{"compound": "copper indium telluride", "space_group": "I-42d, tetragonal", "system": "+0.75% biaxial strain in the (100) plane", "method": "DFT-PBEsol", "computed band gap [eV]": 0.00, "observed": "unstrained CuInTe2 (I-42d): band gap 1.0 eV"}
{"compound": "tin monosulfide", "system": "2D sheet, +1.6% uniaxial strain along a shortest lattice vector", "method": "PET-OMat-S (machine-learned potential)", "energy relative to the unstrained cell [meV/atom]": 0.788, "uniaxial stress, positive in tension [N/m]": 0.367}
{"compound": "InBP2", "space_group": "P3m1, trigonal", "method": "PET-OMat-S (machine-learned potential)", "volume [Å³ per atom]": 18.1}
{"compound": "AgCuCl2", "space_group": "P3m1, trigonal", "system": "+1.2% biaxial strain in the (0001) plane", "method": "GFN1-xTB (tight binding)", "lowest optical phonon at the zone centre (negative if imaginary) [cm⁻¹]": 40.50}
{"compound": "germanium nitride", "space_group": "I-43d, cubic", "system": "+1.2% uniaxial strain along [110]", "method": "HSE06@PBE", "computed smallest direct gap [eV]": 3.256}
{"compound": "TiTaRu2", "space_group": "P4/mmm, tetragonal", "method": "DFT-PBE", "volume [Å³ per atom]": 15.3}
{"compound": "Ag3Ni2In", "space_group": "P-6m2", "method": "DFT-PBEsol", "volume [Å³ per atom]": 15.3}
{"compound": "half-Heusler LiMgBi", "space_group": "F-43m, cubic", "method": "PET-OMat-S (machine-learned potential)", "shear modulus (Hill average) [GPa]": 16.85, "Young's modulus (Hill average) [GPa]": 42.60, "elastic constant C11 [GPa]": 48.39, "elastic constant C12 [GPa]": 20.99, "elastic constant C44 [GPa]": 19.35, "Poisson's ratio (Hill average)": 0.264}
{"compound": "GeHf3O8", "space_group": "Immm", "method": "DFT (LDA)", "mean electron mass [electron masses]": 0.56}
{"compound": "CoPd2Ni", "space_group": "Cm, monoclinic", "method": "DFT-PBE", "net moment [μB per atom]": 0.82}
{"compound": "germanium selenide", "system": "2D sheet, -2% uniaxial strain in its plane, at right angles to a shortest lattice vector", "method": "DFT-HSE06", "computed band gap [eV]": 1.16}
{"compound": "SiCO4", "space_group": "P4/nbm, tetragonal", "method": "DFT-PBE", "density [g/cm³]": 4.153, "mean distance to the nearest neighbour [Å]": 1.526, "lattice constant a [Å]": 4.631, "lattice constant c [Å]": 3.881, "mean distance from the Si site to its 8 nearest neighbours [Å]": 1.999}
{"compound": "AlInAsSb", "space_group": "Pmm2", "method": "HSEsol", "computed band gap [eV]": 0.80}
{"compound": "CaSnPbCl6", "space_group": "P312, trigonal", "method": "DFT-PBEsol", "mean electron mass [electron masses]": 0.61}
{"compound": "Cu3TaAs2I2", "space_group": "Cmm2, orthorhombic", "method": "DFT-PBE", "mean electron mass [electron masses]": 1.42}
{"compound": "VPtSi", "space_group": "F-43m", "method": "DFT-r2SCAN", "density of states within about 0.2 eV of the Fermi level [states/eV per atom]": 0.647, "mean Fermi velocity [10⁵ m/s]": 1.889, "spin polarisation near the Fermi level [%]": 100, "largest spin moment on one atom [μB]": 1.084}
{"compound": "WTi2Se6", "space_group": "C2/m, monoclinic", "method": "DFT (LDA)", "remark": "doubtful: it includes the strain energy of another functional's geometry", "energy of formation [eV per atom]": -0.85}
{"compound": "HfSn2SiO8", "space_group": "P3m1, trigonal", "method": "PW91", "mean electron mass [electron masses]": 0.71}
{"compound": "ordered Ga0.75Al0.25As0.5Sb0.5", "space_group": "Cm, monoclinic", "method": "DFT-PBE", "computed band gap [eV]": 0.00}
{"compound": "SrTaP2Cl", "space_group": "Ima2, orthorhombic", "method": "PET-OMAD-S (machine-learned potential)", "energy of formation [eV per atom]": -0.96}
{"compound": "Zn6SeTe5", "space_group": "P3m1, trigonal", "system": "-2% uniaxial strain along [1-100]", "method": "DFT-PBEsol", "volume [Å³ per atom]": 26.8}
{"compound": "Hf3CoNiSi3", "space_group": "Amm2, orthorhombic", "system": "+1.6% biaxial strain in the (001) plane", "method": "SevenNet-0 (machine-learned potential)", "volume [Å³ per atom]": 15.4}
{"compound": "Ru2PtAg", "space_group": "P3m1, trigonal", "system": "+3% biaxial strain in the (0001) plane", "method": "DFT-r2SCAN", "density of states within about 0.4 eV of the Fermi level [states/eV per atom]": 0.717, "mean in-plane stress, positive in tension [GPa]": 12.18}
{"compound": "Ge3Si", "space_group": "P63mc", "method": "PET-MAD-S 1.6 (machine-learned potential)", "volume [Å³ per atom]": 22.1}
{"compound": "Ga2AlP2Sb", "space_group": "P3m1, trigonal", "method": "DFT-PBEsol", "elastic constant C44 [GPa]": 34.93, "Poisson's ratio (Hill average)": 0.270, "Vickers hardness (empirical estimate) [GPa]": 5.764, "longitudinal speed of sound in a polycrystal [km/s]": 5.346, "transverse speed of sound in a polycrystal [km/s]": 3.003, "elastic Debye temperature [K]": 350.4}
{"compound": "ordered CuBr0.75Cl0.25", "space_group": "Pm-3m, cubic", "method": "PET-MAD-S 1.6 (machine-learned potential)", "volume [Å³ per atom]": 18.4}
{"compound": "TlReS4", "space_group": "I41/amd, tetragonal", "system": "at 1 GPa", "method": "DFT-PBE", "computed band gap [eV]": 0.66}
{"compound": "CaCO3", "space_group": "P321", "method": "MACE-MPA-0 (machine-learned potential)", "energy of formation [eV per atom]": -2.45, "observed": "CaCO3 (R-3c): formation enthalpy -1211.3 kJ/mol, or -2.5109 eV/atom (298 K)"}
{"compound": "cesium-I", "system": "-3% biaxial strain in the (111) plane", "method": "DFT-r2SCAN", "density of states within about 0.2 eV of the Fermi level [states/eV per atom]": 1.188, "mean Fermi velocity [10⁵ m/s]": 5.689}
{"compound": "Pb3HfTi2O9", "space_group": "Cmmm, orthorhombic", "method": "SevenNet-l3i5+D3(BJ) (machine-learned potential)", "volume [Å³ per atom]": 12.9}
{"compound": "Hf4Nb", "space_group": "P-3m1", "system": "at 0.5 GPa", "method": "DFT-PBE", "computed band gap [eV]": 0.00}
{"compound": "ordered Sn0.5Ge0.5CO4", "space_group": "Cmm2, orthorhombic", "system": "on the lattice of SnGeSi2O8", "method": "DFT-PBE", "mean distance to the nearest neighbour [Å]": 1.462, "mean distance from the C site to its 6 nearest neighbours [Å]": 1.869}